Simulation summary

When Ge2TeSe (space group #26) is calculated with optB86b-vdW, the cell volume per atom is 25.7 Å^3/atom. When RbY2ThSb2Te2 (space group R-3m) is calculated with r2SCAN+rVV10, the cell volume per atom is 33.6 Å^3/atom. We ran DFT (r2SCAN) on Ba4Sb6O19 (space group #201) and found that its cell volume per atom is 15.4 Å^3/atom. When Ca5MgWO6F6 (space group #1) is calculated with DFT (r2SCAN), the cell volume per atom is 13.2 Å^3/atom. When KHf2S4 (space group #59) is calculated with DFT (r2SCAN), the cell volume per atom is 25.3 Å^3/atom. We ran DFT (r2SCAN) on V5O8(PO4)3 (space group #85) and found that its cell volume per atom is 11.7 Å^3/atom. We ran DFT (r2SCAN) on Pt3Sn5 (space group #87) and found that its cell volume per atom is 21.9 Å^3/atom. We ran DFT (r2SCAN) on AlGeVO5 (space group #62) and found that its cell volume per atom is 11.8 Å^3/atom. When silver monoiodide (space group #129) is calculated with HSE06+D3, the cell volume per atom is 28.9 Å^3/atom. Experiment gives AgI (P6mm) a volume of 34.45 Å³/atom (diffraction). We ran r2SCAN+rVV10 on MgAl2Te4 (space group #39) and found that its cell volume per atom is 32.2 Å^3/atom. When V3Co2B4 (space group #71) is calculated with DFT (r2SCAN), the cell volume per atom is 8.9 Å^3/atom. When Pt8GeB3 (space group P-3m1) is calculated with DFT (r2SCAN), the cell volume per atom is 14.1 Å^3/atom.